Computed values

With r2SCAN+rVV10, we obtain for LaBi2Te2F2 (R-3m) a volume of 26.4 Å³ per atom. With r2SCAN, we obtain for TaNaSe₃ (Pnma, orthorhombic) (ISPIN = 1) a volume of 24.4 Å³ per atom. With PBE, we obtain for 3C-gallium phosphide a volume of 20.9 Å³ per atom. Experimentally, GaP (F-43m) has a volume of 20.24 Å³/atom (diffraction). With r2SCAN, we obtain for Co₄YP₂ (P4₂/mnm, tetragonal) a volume of 12.9 Å³ per atom. Calculations on VThO₄F (Pnma, orthorhombic) with r2SCAN yield a volume of 15.8 Å³ per atom. Calculations on Li₄CsCl₅ (Cmc2₁, orthorhombic) with r2SCAN+rVV10 yield a volume of 23.1 Å³ per atom. With r2SCAN, we obtain for AuCsO₂ (Immm, orthorhombic) a volume of 24.7 Å³ per atom. With r2SCAN+rVV10, we obtain for CrLi₂Cl₄ (Cmmm, orthorhombic) a volume of 19.2 Å³ per atom. When CrLi2Cl4 (C2/c) is measured, the volume is 20.39 Å³/atom (diffraction). With r2SCAN, we obtain for post-perovskite sodium zinc fluoride (Cmcm, orthorhombic) a volume of 11.3 Å³ per atom. Experimentally, NaZnF3 (Pnma) has a volume of 11.72 Å³/atom (293 K, diffraction). Calculations on K3NiO3 (C2/m) with r2SCAN+rVV10 yield a volume of 17.0 Å³ per atom. With r2SCAN, we obtain for MnCr2S4 (Imma) a volume of 17.5 Å³ per atom. In experiments on MnCr2S4 (Fd-3m), the volume is 18.45 Å³/atom (diffraction). With LDA, we obtain for Ga₂IrCo₂ (P2/m, monoclinic) a volume of 11.9 Å³ per atom.